DFT results

* trigonal K<sub>3</sub>V<sub>3</sub>C<sub>2</sub>O<sub>12</sub> [P31m]: r²SCAN magnetic moment 0.10 Bohr magnetons per atom
* hexagonal WVS4 [#187]: HSE magnetic moment 0.17 Bohr magnetons per atom
* tetragonal Cr<sub>4</sub>MnFeB<sub>4</sub> [P4/m], in the unit cell of Mo<sub>4</sub>MnFeB<sub>4</sub>: GGA-PBE magnetic moment 0.59 Bohr magnetons per atom
* ilmenite-type MnSnO<sub>3</sub> [R-3]: WC (remark: not the ground state) magnetic moment 1.00 Bohr magnetons per atom
* tetragonal FeInAsS [P4/nmm]: GGA-PBE magnetic moment 0.78 Bohr magnetons per atom
* rhombohedral Fe<sub>3</sub>Co<sub>3</sub>B<sub>4</sub>O<sub>12</sub> [R3]: PBE+U magnetic moment 0.14 Bohr magnetons per atom
* tetragonal FeNi<sub>2</sub>Ge [P4/mmm], ε<sub>biax</sub> = +2% in the (001) plane, all other strains zero: GGA-PBEsol (remark: not the ground state) magnetic moment 0.61 Bohr magnetons per atom
* TiVO4 [Cmmm], on the lattice of TiNbO4: MS2 magnetic moment 0.17 Bohr magnetons per atom
* Fe6ZnGe [P2/m]: GGA-PBE magnetic moment 1.73 Bohr magnetons per atom
* monoclinic MnFe<sub>5</sub>Sn<sub>2</sub>Ge<sub>2</sub> [Cm], uniaxial strain ∥ [100]: +3%: GGA-PBE magnetic moment 1.12 Bohr magnetons per atom
* stannite-type Cu<sub>2</sub>MnSnS<sub>4</sub>, uniaxial strain ∥ [100]: -0.75%: GGA-PBE magnetic moment 0.61 Bohr magnetons per atom [measured: unstrained Cu2MnSnS4 (I-42m): saturation moment per atom = 0.5875 μB (in a saturating field, 1.4 K, vibrating-sample magnetometry)]
* hexagonal GdYN<sub>2</sub> [P-6m2], under 10 GPa: r²SCAN magnetic moment 1.75 Bohr magnetons per atom
* orthorhombic BaFe<sub>2</sub>V<sub>2</sub>O<sub>9</sub> [Cmc2<sub>1</sub>]: r²SCAN magnetic moment 0.00 Bohr magnetons per atom
* trigonal LiCrAsI [P3m1]: GGA-PBE magnetic moment 0.75 Bohr magnetons per atom
* hexagonal VNbS<sub>4</sub> [P-6m2], -1.2% (0001) biaxial strain: HSEsol magnetic moment 0.33 Bohr magnetons per atom
* KMn8O13 [R-3]: r²SCAN magnetic moment 1.41 Bohr magnetons per atom